AmY₇B₁₆ (space group P6/mmm, No. 191) by r²SCAN -> modulus of rigidity 150 GPa, E-modulus 344 GPa
SnAl₂In₆ZnN₁₀ (space group P1, No. 1) by r²SCAN -> decomposition energy (negative if stable) 24 meV atom⁻¹, crystal binding energy relative to isolated atoms 4.09 eV atom⁻¹
rhombohedral Sb2Te3 (space group R-3m) by r2SCAN+D4 -> density 6.28 g/cc, decomposition energy (negative if stable) -36 meV atom⁻¹ [experiment: density 6.5 g/cm³ (300 K)]
Pd₆Ac₂Si (space group Pmmn, No. 59) by LDA -> modulus of rigidity 24 GPa, E-modulus 68 GPa
V₂AgLuO₇ (space group C2, No. 5) by HSE -> atomic volume 15 Å^3/atom
MgPtAl2O6 (space group R3), (01-12) surface by r²SCAN (remark: may be polar) -> specific surface energy 1.9 J m-2
SnZr₃ (space group I4/mmm, No. 139) by r²SCAN -> atomic volume 23 Å^3/atom [experiment: SnZr3 (Pm-3n): volume 22.31 Å³/atom (diffraction)]
AlInAu₂Th (space group P4/nmm, No. 129) by r²SCAN -> density 11.81 g/cc, decomposition energy (negative if stable) -10 meV atom⁻¹, crystal binding energy relative to isolated atoms 4.45 eV atom⁻¹, density of states at the Fermi energy 0.37 per eV per atom
HfRaSe₃ (space group Pnma, No. 62) by r²SCAN -> modulus of rigidity 15 GPa, E-modulus 40 GPa
IrBaSi₃ (space group I4mm, No. 107), compare: mixture by PBEsol against the same mixture relaxed again -> formation energy with respect to competing phases (PBEsol) -24 meV atom⁻¹
Sc4TaGe3 (space group I4/mcm) by GGA-PBEsol -> mean energy for a set of vacant lattice sites 1.92 eV
Zn₂MgO₃ (space group P2₁/c, No. 14), (010) surface by r²SCAN -> VBM depth below vacuum 5.7 eV